Simulation summary

According to DFT (r2SCAN), SnSi2C3 (space group No. 186) has a calculated electronic band gap of 1.4 eV.

At the CHGNet 0.3.0 (machine-learned potential) level, CsCl-type LiAu (space group Pm-3m) (+1.5% shear strain between [001] and [110]) shows an E_strained − E_unstrained of 0.223 meV/atom and a shear component of the stress tensor of 0.282 GPa.

At the DFT-PBE level, LiMg2Ag (space group No. 225) shows a cell volume per atom of 19 Å³/atom.

According to HSE06@PBE, InGa3N4 (space group Pm) (-1% uniaxial strain along [010]) has a calculated electronic band gap of 1.9 eV. When InGa3N4 (alloy, P63mc) is measured, the band gap is 2.55 eV (film, 105 nm, 295 K, optical transmission).

According to PET-OMAD-S (machine-learned potential), InGa5AsSb5 (space group No. 8) has a cell volume per atom of 28 Å³/atom.

According to PET-OMat-S (machine-learned potential), MnIrGa2 (space group No. 123) has a formation energy from the elements of -0.2 eV atom⁻¹.

At the DFT (r2SCAN) level, ZrTaC2 (space group No. 123) shows a formation energy from the elements of -0.9 eV atom⁻¹.

At the DFT-PBE level, Cs2NaCoF6 (space group No. 225) (remark: doubtful: the average over energy may be far from the value at the Fermi level itself, and can even change the other way) shows a N(E) within ~0.2 eV of EF of 0.758 states/eV per atom.